Calculated properties

Ge1 Hf1 Pt1 in Pnma, #62, without spin polarization
functional: r²SCAN
shear modulus: 87.1 GPa
Young's modulus: 227 GPa

Cs2 Na1 Sb1 in Cmcm, #63
functional: r2SCAN+rVV10
shear modulus: 5 GPa
Young's modulus: 14 GPa

Br1 Ca1 H1 in P4/nmm, #129
functional: r2SCAN+rVV10
shear modulus: 21 GPa
Young's modulus: 52 GPa

tetragonal LaC2 in I4/mmm, #139
functional: r²SCAN
shear modulus: 39 GPa
Young's modulus: 103 GPa

KCaP3O9 in P-6c2
functional: r²SCAN
shear modulus: 22 GPa
Young's modulus: 58 GPa

Ba1 F4 O1 Ti1 in Pbcm, #57
functional: r²SCAN
shear modulus: 28 GPa
Young's modulus: 74 GPa

Co5 Fe2 Si1 in P4/mmm, #123
functional: r²SCAN
shear modulus: 100 GPa
Young's modulus: 259 GPa

Cr2AlC MAX phase
functional: r²SCAN
shear modulus: 134 GPa
Young's modulus: 317 GPa
measured: shear modulus 116 GPa (211 MAX phase), Young's modulus 245 GPa (polycrystal, ultrasonic speeds of sound)

Ca2(O2)Cl2 in C2/m
functional: r²SCAN
shear modulus: 12 GPa
Young's modulus: 29 GPa

ordered In0.5Ga1.5O3 in Cm, #8
functional: r2SCAN+rVV10
shear modulus: 55 GPa
Young's modulus: 128 GPa

Bi2 S6 Ta3 in P63/mcm, #193
functional: r²SCAN
shear modulus: 28 GPa
Young's modulus: 75 GPa

In1 O9 P3 in Cc, #9
functional: r2SCAN+rVV10
shear modulus: 36 GPa
Young's modulus: 87 GPa

Cu3 Ge5 K2 O14 in P-1, #2
functional: r2SCAN+U
shear modulus: 34 GPa
Young's modulus: 87 GPa

Cu1 Ge1 Sr1 Zn2 in I4mm, #107
functional: r²SCAN
shear modulus: 39.3 GPa
Young's modulus: 99.1 GPa

Al1 Ge1 Te3 in R-3, #148
functional: r2SCAN+rVV10
shear modulus: 18 GPa
Young's modulus: 45 GPa

XA-type Fe2CoSi
functional: r²SCAN
shear modulus: 111 GPa
Young's modulus: 285 GPa

Ba2 Cs2 O3 in R-3m, #166
functional: r²SCAN
shear modulus: 10 GPa
Young's modulus: 25 GPa

ordered Mg0.4Cd0.6Te0.2S0.8 in C2, #5
functional: r²SCAN
shear modulus: 17 GPa
Young's modulus: 47 GPa

Co1 Ga1 Mn2 in Fm-3m, #225
functional: r²SCAN
shear modulus: 68 GPa
Young's modulus: 174 GPa

Ba3 Ni1 O9 Sb2 in P63/mmc, #194
functional: r²SCAN
shear modulus: 55 GPa
Young's modulus: 142 GPa

H3 Ni1 Ta1 in Cmcm, #63
functional: r²SCAN
shear modulus: 66 GPa
Young's modulus: 178 GPa

F1 K2 O3 P1 in Pnma, #62
functional: r²SCAN
shear modulus: 15 GPa
Young's modulus: 39 GPa

In1 O1 Ti3 in Cmcm, #63
functional: r²SCAN
shear modulus: 65 GPa
Young's modulus: 169 GPa

In4 Ni4 Sr3 in I-43m, #217
functional: r²SCAN
shear modulus: 30 GPa
Young's modulus: 77 GPa

Os5AlSi4 in P4/mmm
functional: r²SCAN
shear modulus: 120 GPa
Young's modulus: 317 GPa

γ-CuI in F-43m
functional: r²SCAN
shear modulus: 16 GPa
Young's modulus: 42 GPa

Fe38 O39 in P-1, #2
functional: r2SCAN+U
shear modulus: 62 GPa
Young's modulus: 167 GPa

Sn1 Ti5 in Cmmm, #65
functional: r²SCAN
shear modulus: 59 GPa
Young's modulus: 151 GPa

As1 Li1 O6 Te1 in R3, #146
functional: r²SCAN
shear modulus: 133 GPa
Young's modulus: 309 GPa

Li2 O1 in Fm-3m, #225
functional: r²SCAN
shear modulus: 76 GPa
Young's modulus: 177 GPa
measured: Young's modulus 140 GPa (ceramic)

Zr2GaN in P63/mmc
functional: r²SCAN
shear modulus: 99 GPa
Young's modulus: 244 GPa

Be2 Mg1 Se3 in Cc, #9
functional: r²SCAN
shear modulus: 36 GPa
Young's modulus: 91 GPa